First-principles data

crystal & symmetry & system & functional & remark & result & observed \\
\hline
wurtzite aluminum nitride & - & -2% biaxial strain in the (0001) plane & MACE-MPA-0 (machine-learned potential) & - & strain energy 12.27 meV/atom; mean biaxial stress (tension positive) -9.571 GPa & - \\
PbMgS2 & R3m & - & DFT (LDA) & - & volume per atom 26.9 A^3/atom & - \\
LaB3O6 & C2/c & +1.2% biaxial strain in the (001) plane & PET-OMAD-S (machine-learned potential) & - & strain energy 0.748 meV/atom; mean biaxial stress (tension positive) 0.958 GPa & - \\
WC-type molybdenum phosphide & - & +3.6% uniaxial strain along [11-20] & DFT-PBE & - & unit-cell parameter c 3.169 Å; calculated density 7.124 g cm⁻³; mean nearest-neighbour (NN) spacing 2.457 Å; shortest bond length from P to its first coordination sphere 2.457 Å; largest P–ligand distance in the first coordination shell 2.479 Å; average lateral strain -0.878 % & unstrained MoP (P-6m2): a = 3.223, c = 3.191 Å (diffraction), density = 7.2 g/cm³ (X-ray) \\
HfPtSe₄ & P2/m, No. 10 & at 8 GPa & r²SCAN+D3(BJ) & doubtful & D(E) averaged from about 0.2 eV below to about 0.2 eV above E_F 0.053 states/eV per atom & - \\
SrCdZnAs₂ & P3m1, No. 156 & - & DFT-PBEsol & - & lowest ω_opt(Γ) (< 0 if imaginary) 57.37 cm⁻¹ & - \\
hafnium germanate (HfGeO₄) & Pmmm, No. 47 & - & MACE-MPA-0 (machine-learned potential) & - & compression modulus 190 GPa & HfGeO4 (I41/a): bulk modulus = 242 GPa \\
β-cesium lead iodide & - & - & DFT-PBE & - & lattice parameter a 8.838 Å; unit-cell parameter c 6.510 Å; calculated density 4.707 g cm⁻³; mean nearest-neighbour (NN) spacing 3.387 Å; shortest bond length from I to its first coordination sphere 3.229 Å; largest I–ligand distance in the first coordination shell 3.255 Å & a = 8.827, c = 6.299 Å (β, tetragonal perovskite, high-temperature phase) \\
Ti₅Cr₂Cu₂₁ & P-3m1, No. 164 & - & DFT-PBE & - & formation energy from the elements 0.11 eV atom⁻¹ & - \\
L12 TiPd₃ & - & - & optB88-vdW & - & compression modulus 186 GPa & - \\
Ta3Si & P42/n & -1.6% uniaxial strain along [001] & DFT-r2SCAN & - & D(E) averaged from about 0.4 eV below to about 0.4 eV above E_F 0.557 states/eV per atom; strain energy 3.681 meV/atom; uniaxial stress (+ tensile, − compressive) -4.262 GPa & - \\
BiInMn₂O₆ & R3, No. 146 & - & PBE+U & - & maximum site-projected spin moment 4.430 Bohr magnetons & - \\
BaSr₂P₂O₈ & R-3m, No. 166 & - & RPBE & - & computed band gap 5.48 eV & - \\
filled skutterudite EuOs₄Sb₁₂ & - & - & DFT-r2SCAN & - & D(E) averaged from about 0.4 eV below to about 0.4 eV above E_F 0.526 states/eV per atom; DOS spin polarization near E_F 29.33 %; maximum site-projected spin moment 6.864 Bohr magnetons & - \\
CuAg7O4 & R-3m & - & DFT-PBE & doubtful: the gap is so narrow that the bands may be crossed or inverted & computed direct gap E_g,dir 0.041 eV & - \\
CoPd3GeSi3 & Pm & -1% biaxial strain in the (001) plane & PET-MAD-S 1.6 (machine-learned potential) & - & volume per atom 14.1 A^3/atom & - \\
LuCoF₆ & P4₂/mcm, No. 132 & - & PBE+U & - & magnetization M 0.50 μB/atom & - \\
RbNaH₂O₂ & Pm, No. 6 & +2% biaxial strain in the (001) plane & GW (G₀W₀@PBE) & - & computed band gap 5.22 eV & - \\
AuHg & P6₃/mmc, No. 194 & - & PBE+D3(BJ) & - & formation energy from the elements 0.04 eV atom⁻¹ & - \\
PdCo & R-3m, No. 166 & - & DFT (LDA) & not the ground state; doubtful: it includes the strain energy of another functional's geometry & formation energy from the elements 0.19 eV atom⁻¹ & - \\
CsZrCl₃ & P6₃/mmc, No. 194 & - & PET-OMat-S (machine-learned potential) & without LO-TO splitting & highest phonon wavenumber at q = 0 (without LO–TO splitting) 260 cm⁻¹ & - \\
cadmium carbonate (CdCO₃) & Pnma, No. 62 & - & DFT-PBEsol & doubtful & harmonic mean of the directional hole effective masses 2.163 m_e & - \\
Ge₂N₂O & Cmc2₁, No. 36 & - & PBE+D3(BJ) & - & G_VRH 57.17 GPa; VRH-averaged elastic modulus E 135.1 GPa & - \\
TaNbN₂ & Amm2, No. 38 & - & DFT-PBEsol & - & calculated density 12.00 g cm⁻³; mean nearest-neighbour (NN) spacing 2.193 Å & - \\